Simulation summary

ruthenium tetraoxide (RuO4) (C2/c), biaxially strained by +1% in the (001) plane by rev-vdW-DF2 => energy relative to the unstrained cell -0.100 meV/atom, mean in-plane stress, positive in tension 0.243 GPa
Ga4Al3SbAs6 (R3m), shear strain of +1.5% between the [11-20] and [0001] directions by r2SCAN meta-GGA => calculated smallest direct gap 0.243 eV
Ba2GeSe4 (P21/m), +2% biaxial strain in the (100) plane by PET-OMAD-S (machine-learned potential) => volume 30 Å³/atom; vs expt.: unstrained Ba2GeSe4 (P21/m): volume = 30.72 Å³/atom (diffraction)
Nb5C4N (R-3m), at 2.5 GPa by r²SCAN+SOC => density of states within about 0.2 eV of the Fermi level 0.368 states/eV per atom
HfNi6Zn (P-6m2) by r2SCAN meta-GGA => net magnetic moment 0.1 μB/atom
TiMnFe4 (F-43m) by MS0 (remark: doubtful) => density of states within about 0.2 eV of the Fermi level 0.531 states/eV per atom, spin polarisation near the Fermi level 10.24 %, largest spin moment on one atom 3.614 μB
ScNbN2 (P63/mmc) by DFT (PBEsol) => volume 11 Å³/atom
Mn2NiAl3 (P4/mmm) by MACE-MPA-0 (machine-learned potential) => volume 13 Å³/atom
NaBe2Zn2P3 (R-3m), ordering with R-3m symmetry, 100% of pairs unlike by PBE0-1/3 => median energy of the optical transitions 6.437 eV
Nb2CrB6 (P6/mmm) by DFT (PBEsol) => volume 9 Å³/atom
CsRbBr2Cl4 (R-3m) by PET-MAD-S 1.6 (machine-learned potential) => shear modulus (Hill average) 6.35 GPa, Young's modulus (Hill average) 16.27 GPa, elastic constant C11 22.70 GPa, elastic constant C12 9.58 GPa, elastic constant C13 3.24 GPa, elastic constant C33 33.81 GPa
NaLi2AgI4 (I-4) by HSE06 hybrid DFT => energy relative to the I-42m order -1.263 meV/atom